DFT results

InAsCrO6 (P312) by MACE-MPA-0 (machine-learned potential) -> Hill shear modulus 72.77 GPa, aggregate Young's modulus Y (VRH) 188.3 GPa, maximum phonon frequency at Γ (simulation cell) 597.8 cm-1, Hill-averaged Poisson ratio 0.294, speed of sound (longitudinal, polycrystalline) 6.633 km s⁻¹, aggregate shear-wave velocity VS 3.583 km s⁻¹
monoclinic Ge1 Pd2 Pt1 Si3 Ti1 (#6) by PET-OMAD-S (machine-learned potential) -> Hill shear modulus 45.79 GPa, aggregate Young's modulus Y (VRH) 124.4 GPa, maximum phonon frequency at Γ (simulation cell) 389.7 cm-1
ZnO (F-43m) by PBE -> Hill shear modulus 40.71 GPa, aggregate Young's modulus Y (VRH) 110.6 GPa, single-crystal elastic constant C11 156.4 GPa, single-crystal elastic constant C12 116.2 GPa, single-crystal elastic constant C44 65.02 GPa, Hill-averaged Poisson ratio 0.358 [observed: ZnO (P63mc): shear modulus 44.2 GPa, Young's modulus 119 GPa (ceramic, 298 K, 0.5% porosity), Poisson's ratio 0.345 (isotropic average of measured elastic constants)]
Nb3Mo4 (C2/m) by MACE-MPA-0 (machine-learned potential) -> Hill shear modulus 85.11 GPa, aggregate Young's modulus Y (VRH) 230.4 GPa, Hill-averaged Poisson ratio 0.354, speed of sound (longitudinal, polycrystalline) 6.307 km s⁻¹, aggregate shear-wave velocity VS 3.000 km s⁻¹, Debye temperature derived from elastic moduli 393.7 K
tetragonal O4 Ru1 W1 (#113) by PBEsol -> Hill shear modulus 109.7 GPa, aggregate Young's modulus Y (VRH) 292.2 GPa, single-crystal elastic constant C11 378.1 GPa, single-crystal elastic constant C12 288.0 GPa, single-crystal elastic constant C13 218.9 GPa, single-crystal elastic constant C33 405.9 GPa
monoclinic Cr5 S3 Te5 (#8) by SevenNet-l3i5 (machine-learned potential) -> Hill shear modulus 22.25 GPa, aggregate Young's modulus Y (VRH) 55.68 GPa, maximum phonon frequency at Γ (simulation cell) 327.7 cm-1
monoclinic Co1 Cu1 (#12) by PET-OMat-S (machine-learned potential) -> Hill shear modulus 62.63 GPa, aggregate Young's modulus Y (VRH) 167.3 GPa, Hill-averaged Poisson ratio 0.336, speed of sound (longitudinal, polycrystalline) 5.315 km s⁻¹, aggregate shear-wave velocity VS 2.644 km s⁻¹, Debye temperature derived from elastic moduli 393.1 K
orthorhombic S1 Se1 Te4 Y4 (#44) by PET-OMat-S (machine-learned potential) -> Hill shear modulus 15.17 GPa, aggregate Young's modulus Y (VRH) 40.92 GPa, maximum phonon frequency at Γ (simulation cell) 324.9 cm-1, mixing energy relative to Y2SeTe2 and Y2STe2 in the P-6m2 structure -1.780 meV per atom, Hill-averaged Poisson ratio 0.349, speed of sound (longitudinal, polycrystalline) 3.766 km s⁻¹
rhombohedral ordered InSe0.5S0.5 (#160) by PET-MAD-S 1.6+D3(BJ) (machine-learned potential) -> Hill shear modulus 16.34 GPa, aggregate Young's modulus Y (VRH) 41.72 GPa, single-crystal elastic constant C11 75.69 GPa, single-crystal elastic constant C12 26.97 GPa, single-crystal elastic constant C13 13.52 GPa, single-crystal elastic constant C33 40.07 GPa
beta-HgS by PET-OMat-S+D3(BJ) (machine-learned potential) -> Hill shear modulus 17.13 GPa, aggregate Young's modulus Y (VRH) 46.66 GPa, single-crystal elastic constant C11 68.49 GPa, single-crystal elastic constant C12 50.23 GPa, single-crystal elastic constant C44 26.07 GPa, Hill-averaged Poisson ratio 0.362 [observed: C11 81.3 GPa (β, 300 K), C12 62.2 GPa (cubic), C44 26.4 GPa (β, 300 K)]
trigonal Bi2 Ge1 Sb2 Te7 (#156) by LDA -> Hill shear modulus 28.68 GPa, aggregate Young's modulus Y (VRH) 70.52 GPa, single-crystal elastic constant C11 89.26 GPa, single-crystal elastic constant C12 19.92 GPa
trigonal Ag1 Co2 Ni1 (#156) by PET-OMat-S (machine-learned potential) -> Hill shear modulus 57.48 GPa, aggregate Young's modulus Y (VRH) 153.4 GPa, single-crystal elastic constant C11 262.6 GPa, single-crystal elastic constant C12 138.8 GPa, single-crystal elastic constant C13 85.07 GPa, single-crystal elastic constant C33 255.7 GPa
monoclinic ordered Ta0.5Nb0.5N (#7) by SevenNet-0 (machine-learned potential) -> Hill shear modulus 146.8 GPa, aggregate Young's modulus Y (VRH) 382.7 GPa, maximum phonon frequency at Γ (simulation cell) 535.2 cm-1, mixing energy relative to NbN and TaN in the I41md structure -6.247 meV per atom, Hill-averaged Poisson ratio 0.303, speed of sound (longitudinal, polycrystalline) 6.766 km s⁻¹
rhombohedral Al1 In2 O6 Sc1 (#146) by PBEsol -> Hill shear modulus 77.14 GPa, aggregate Young's modulus Y (VRH) 203.1 GPa, single-crystal elastic constant C11 321.2 GPa, single-crystal elastic constant C12 164.4 GPa, single-crystal elastic constant C13 116.5 GPa, single-crystal elastic constant C33 250.8 GPa
rocksalt YP (#225) by PBE -> Hill shear modulus 60.34 GPa, aggregate Young's modulus Y (VRH) 146.7 GPa, single-crystal elastic constant C11 200.6 GPa, single-crystal elastic constant C12 28.67 GPa, single-crystal elastic constant C44 47.46 GPa
monoclinic La1 O3 Sc1 (#11) by PBE -> Hill shear modulus 40.09 GPa, aggregate Young's modulus Y (VRH) 103.9 GPa, maximum phonon frequency at Γ (simulation cell) 592.2 cm-1, Hill-averaged Poisson ratio 0.296, speed of sound (longitudinal, polycrystalline) 5.404 km s⁻¹, aggregate shear-wave velocity VS 2.908 km s⁻¹
trigonal ordered Sr0.75Ca0.25Mg2 (#156) by PET-MAD-S 1.6 (machine-learned potential) -> Hill shear modulus 16.83 GPa, aggregate Young's modulus Y (VRH) 41.28 GPa, maximum phonon frequency at Γ (simulation cell) 238.6 cm-1, mixing energy relative to SrMg2 and CaMg2 in the P63/mmc structure 2.148 meV per atom, Hill-averaged Poisson ratio 0.226, speed of sound (longitudinal, polycrystalline) 4.648 km s⁻¹
monoclinic Bi2 S1 Se1 Te1 (#6) by MACE-MPA-0+D3(BJ) (machine-learned potential) -> Hill shear modulus 15.48 GPa, aggregate Young's modulus Y (VRH) 39.89 GPa, maximum phonon frequency at Γ (simulation cell) 218.7 cm-1, mixing energy relative to Bi2Te2Se and Bi2S2Se in the P2/m structure 24.44 meV per atom
beta-SiC by PBEsol -> Hill shear modulus 187.2 GPa, aggregate Young's modulus Y (VRH) 437.9 GPa, single-crystal elastic constant C11 389.4 GPa, single-crystal elastic constant C12 137.0 GPa, single-crystal elastic constant C44 243.8 GPa, Hill-averaged Poisson ratio 0.170 [observed: shear modulus 186 GPa (β), Young's modulus 410 GPa (beta, ceramic, sintered), C11 395 GPa, C12 142 GPa (β, single crystal, 298 K), C44 256 GPa (β, single crystal, 298 K), Poisson's ratio 0.19 (β)]
orthorhombic Hf1 O4 Sn1 (#31) by PBEsol -> Hill shear modulus 95.73 GPa, aggregate Young's modulus Y (VRH) 248.7 GPa, Hill-averaged Poisson ratio 0.299, speed of sound (longitudinal, polycrystalline) 6.416 km s⁻¹, aggregate shear-wave velocity VS 3.438 km s⁻¹, Debye temperature derived from elastic moduli 494.6 K
orthorhombic Cd4 S2 Se3 Zn1 (#44) by Stillinger-Weber (force field) -> Hill shear modulus 34.82 GPa, aggregate Young's modulus Y (VRH) 87.65 GPa
monoclinic Al1 Ga5 Sb6 (#6) by SevenNet-0 (machine-learned potential) -> Hill shear modulus 16.37 GPa, aggregate Young's modulus Y (VRH) 43.53 GPa, maximum phonon frequency at Γ (simulation cell) 289.8 cm-1
In2Ga3AlSb2As4 (Cm) by MACE-MPA-0+D3(BJ) (machine-learned potential) -> Hill shear modulus 26.33 GPa, aggregate Young's modulus Y (VRH) 68.79 GPa, maximum phonon frequency at Γ (simulation cell) 325.2 cm-1, mixing energy relative to In2Ga3AlAs6 and In2Ga3AlSb6 in the Cm structure 8.395 meV per atom, Hill-averaged Poisson ratio 0.306, empirical-model Hv 3.976 GPa
monoclinic Ge1 Na4 S6 Si1 (#8) by SevenNet-l3i5 (machine-learned potential) -> Hill shear modulus 9.90 GPa, aggregate Young's modulus Y (VRH) 26.30 GPa, maximum phonon frequency at Γ (simulation cell) 531.6 cm-1, Hill-averaged Poisson ratio 0.328, speed of sound (longitudinal, polycrystalline) 4.274 km s⁻¹, aggregate shear-wave velocity VS 2.164 km s⁻¹